compound & symmetry & case & measured & theory & volume [Å3/atom] \\
\hline
Pd13As2 & P-1 & - & - & DFT-r2SCAN & 15 \\
gold molybdenum oxide (Au$_4$MoO$_4$) & P$\bar{4}$2m, #111 & - & - & DFT-r2SCAN & 16 \\
GeRuO$_4$ & P2$_1$/c, #14 & - & - & r2SCAN+U & 10 \\
intermetallic Li$_2$Fe$_3$Pd$_3$Al$_8$ & Pm$\bar{3}$m, #221 & - & - & DFT-PBEsol & 13 \\
Co$_6$C$_9$H$_{14}$Se$_6$ & Cm, #8 & - & - & DFT-r2SCAN & 13 \\
LiCdBi & F-43m & - & - & r2SCAN+D4 & 26 \\
PtVSbS$_6$ & P$\bar{1}$, #2 & - & - & r2SCAN+rVV10 & 20 \\
W2Mo2Mn & Cmme & - & - & DFT-r2SCAN & 16 \\
rhodium gallium phosphide (RhGa$_3$P$_2$) & Cm, #8 & - & - & r2SCAN+rVV10 & 18 \\
silver palladium gallium oxide (Ag$_3$PdGaO$_4$) & P2/m, #10 & - & - & DFT-r2SCAN & 14 \\
MgAl2TiO6 & R-3 & - & - & r2SCAN+rVV10 & 9 \\
ordered CuTe$_{0.2}$S$_{0.8}$ & I$\bar{4}$m2, #119 & - & - & r2SCAN+rVV10 & 18 \\
TiMo2In & P4/nmm & - & - & DFT-r2SCAN & 17 \\
barium yttrium copper oxide (BaYCuO$_3$) & Pnma, #62 & - & - & DFT-r2SCAN & 18 \\
ruthenium silver germanide (Ru$_2$AgGe) & P$\bar{1}$, #2 & - & - & DFT-r2SCAN & 15 \\
lanthanum chromium boride (La$_2$Cr$_2$B$_3$) & Pmma, #51 & - & - & DFT-r2SCAN & 19 \\
aluminum hafnium sulfide (Al$_2$HfS$_5$) & I$\bar{4}$m2, #119 & - & - & r2SCAN+rVV10 & 20 \\
TiMnSi & P-62m & - & - & DFT-r2SCAN & 14 \\
tin oxide (Sn$_3$O$_4$) & P2$_1$/c, #14 & - & - & r2SCAN+rVV10 & 16 \\
magnesium rhodium antimonide (Mg$_3$Rh$_2$Sb$_4$) & P$\bar{3}$m1, #164 & - & - & r2SCAN+rVV10 & 22 \\
Ca$_2$Bi$_2$(PO$_4$)$_3$Cl & P1, #1 & - & - & r2SCAN+rVV10 & 14 \\
cobalt aluminum boride (Co$_3$Al$_2$B$_2$) & Cmmm, #65 & - & - & DFT-r2SCAN & 10 \\
VF5 & P21 & no spin & VF5 (Pnma): volume = 14.16 Å³/atom (diffraction) & r2SCAN+U+rVV10 & 14 \\
K$_2$CaZr(C$_2$O$_4$)$_4$·8H$_2$O & I$\bar{4}$, #82 & - & - & DFT-r2SCAN & 11 \\